compound & symmetry & method & result & observed \\
\hline
CaRhSi$_{2}$ (calcium rhodium silicide) & Cmcm, No. 63 & r²SCAN & highest Γ-point phonon frequency without LO–TO splitting 430 1/cm; frequency of the lowest-lying optical mode 32 1/cm; rms vibrational wavenumber 238.4 1/cm & - \\
Pd$_{3}$P (palladium phosphide) & I$\bar{4}$, No. 82 & r²SCAN & highest Γ-point phonon frequency without LO–TO splitting 335 1/cm; frequency of the lowest-lying optical mode 35 1/cm; rms vibrational wavenumber 172.1 1/cm & - \\
SrPd5As3 & Cmcm & r²SCAN & highest Γ-point phonon frequency without LO–TO splitting 266 1/cm; frequency of the lowest-lying optical mode 20 1/cm; Sr vibrational wavenumber (in phase with its own images) 79.6 1/cm & - \\
MgScAlO$_{4}$ (magnesium scandium aluminum oxide) & R3m, No. 160 & r2SCAN+rVV10 & highest Γ-point phonon frequency without LO–TO splitting 740 1/cm; dominant Raman peak position (700–1400 cm⁻¹ window) 740 1/cm; absolute Raman efficiency of the dominant line in the 700–1400 cm⁻¹ window 6.1 10⁻⁹ per cm and steradian; area of the dominant Raman band in the 700–1400 cm⁻¹ window normalised to the whole-spectrum area 9 %; differential Raman cross-section per unit volume summed over all non-LO lines between 700 and 1400 cm⁻¹ 6.1 10⁻⁹ per cm and steradian & MgScAlO4 (alloy, R-3m): highest zone-centre phonon 840 cm⁻¹ (polarised Raman scattering) \\